Formula	Space group	System	Method	Volume [Å³/atom]	experimental value
tetragonal (PH₄)(HF₂)	P4̄2₁m, no. 113	-	r2SCAN+D4	9.2	-
rhombohedral LaIrH₆	R3̄m, no. 166	-	r²SCAN	9.7	-
tetragonal YAl₂Ge	P4/mmm, no. 123	-	r²SCAN	19.4	-
cubic CsTiO₂	Fd3̄m, no. 227	-	r²SCAN	20.8	-
tetragonal RbCuFeF₇	P4mm, no. 99	-	r²SCAN	14.7	-
Cr	Im-3m	no spin	r²SCAN	11.3	Cr (Im-3m): volume = 11.99 Å³/atom (diffraction)
rhombohedral LuBiBr₆	R3, no. 146	-	GGA-PBE	41.5	-
triclinic BeCrMoO₇	P1, no. 1	-	r²SCAN	16.2	-
rhombohedral MnCl₃ (manganese(III) chloride)	R3, no. 146	-	r2SCAN+rVV10	22.8	-
triclinic Fe₃VO₆	P1̄, no. 2	-	r2SCAN+U	11.1	-
orthorhombic Sr₂Sn	Pnma, no. 62	-	r²SCAN	38.3	volume = 37.94 Å³/atom (diffraction)
tetragonal Rb₂ThO₂Cl₂	I4/mmm, no. 139	-	HSE	25.4	-
orthorhombic NpRh₂Si₂	Fmmm, no. 69	-	GGA-PBE	17.4	-
rhombohedral Sc₃NiPt₃	R3̄, no. 148	-	r²SCAN	16.9	-
LuBiF6	P-6m2	-	HSE	12.1	-
rhombohedral NiSnF₆	R3̄, no. 148	-	r2SCAN+rVV10	12.3	volume = 13.18 Å³/atom (diffraction)
orthorhombic PbSnS₂	Pmc2₁, no. 26	-	HSEsol	24.5	-
tetragonal CoPO₄ (cobalt(III) phosphate)	I4̄, no. 82	-	r²SCAN	15.3	-
CsLi3Cd2Te4	I-4m2	-	r²SCAN	31.4	-
hexagonal Ba₃Ho₄O₉	P6̄, no. 174	-	r²SCAN	17.2	Ba3Ho4O9 (R3): volume = 16.86 Å³/atom (diffraction)
beta-magnesium pyrophosphate	-	-	r²SCAN	10.7	volume = 10.69 Å³/atom (diffraction)
monoclinic Mn₄Se₅	C2/m, no. 12	-	r²SCAN	21.1	-
rhombohedral NaTlO₂	R3̄m, no. 166	-	r2SCANh	13.3	-
CuAu-ordered copper aluminum disulfide	-	-	r²SCAN	18.3	CuAlS2 (I-42d): volume = 18.38 Å³/atom (diffraction)
Zr4PtSi4	Amm2	-	r²SCAN	17.2	-
tetragonal LiMn₂P₂	I4/mmm, no. 139	-	GGA-PBEsol	12.9	-
tetragonal Zn₂SnS₄	I4̄2m, no. 121	-	r2SCAN+rVV10	22.0	-
cubic BaTiF₆ (barium hexafluorotitanate)	Fm3̄m, no. 225	-	HSE	22.2	-
tetragonal LiYO₂	I4₁/amd, no. 141	-	GGA-PBE	13.0	LiYO2 (P21/c): volume = 12.87 Å³/atom (diffraction)
tetragonal KNi₂Co₂Se₄	I4̄m2, no. 119	-	r2SCAN+rVV10	19.5	-
cubic Ba₂HfTiO₆	Fm3̄m, no. 225	-	r²SCAN	13.6	-
CrPdPt	P4mm	-	GGA-PBE	14.6	-